- CdZnS2 (I-42d, #122): vdW-DF-cx bulk modulus K 66 GPa
- Ni5As (C2/m, #12), Sb_As center, 1/6 substitution: r2SCAN substitutional energy 0.6 eV
- YP5 (001) (P21/m, #11), 10.3 Å thick film: PBEsol vacuum work function 3.8 eV
- Y3Ni2Zn (P4/mmm, #123), V_Y⁰ center (next to 8 Ni and 6 Y), 24-atom simulation cell: r2SCAN mean radial shift ⟨Δr⟩ of the defect's first neighbours (negative if inward) 0.031 Å, largest displacement of a host atom 0.980 Å
- Mg3RhAg2 (10-10) (P-3m1, #164), 7.8 Å thick film: HSE06 (remark: doubtful: it includes the strain energy of another functional's geometry) E_surf 1.2 J/m^2
- Mn3Ir (Pm-3m, #221): HSE06 (remark: doubtful) net magnetic moment μ 2.8 μB/atom
- Ti2Si3C5 (Cm, #8): r2SCAN average nearest-neighbor distance around Ti (CN = 4) 2.030 Å
- Mg2Zn3S3Te2 (R3m, #160): WC calculated smallest direct gap 0.712 eV
- RuNi4 (I4/m, #87): r2SCAN formation enthalpy 0.1 eV/atom
- NbIrCu4 (F-43m), neutral Cu-on-Ir antisite, 24-atom cell: r2SCAN average DOS within approximately ±0.4 eV of the Fermi level 0.415 states/eV per atom
- Sr4MnSnO8 (P4/mmm, #123), N_O center (next to 1 Sn), 1/16 substitution: HSE06 (remark: not the ground state) net spin magnetisation per cell 5 Bohr magnetons, largest local spin magnetic moment μ_spin 2.853 Bohr magnetons
- Ti3InAl2 (P4/mmm, #123), Mo_Ti center (next to 8 Al and 4 Ti), 1/12 substitution: HSE06 average DOS within approximately ±0.4 eV of the Fermi level 0.488 states/eV per atom
- Na3Ca2TaO6 (Fddd, #70): r2SCAN unit cell dimension a 6.573 Å, cell length b 9.459 Å, length of lattice vector c 19.60 Å; vs measured: a = 6.595, b = 9.493, c = 19.64 Å (298 K, diffraction, on the paper's own axes)
- Mg6CrNiO8 (P4/mmm, #123), Ni_Mg⁰ center (site 2 of 3), 32-atom simulation cell: r2SCAN mean radial shift ⟨Δr⟩ of the defect's first neighbours (negative if inward) 0.032 Å, largest displacement of a host atom 0.040 Å
- In4P3As (I212121, #24), S_As center, 1/4 substitution: MACE-MPA-0 (machine-learned potential) substitutional energy -0.3 eV
- Ag3AsS4 (Pmn21, #31): MS0 (remark: doubtful: it includes the strain energy of another functional's geometry) formation enthalpy -0.1 eV/atom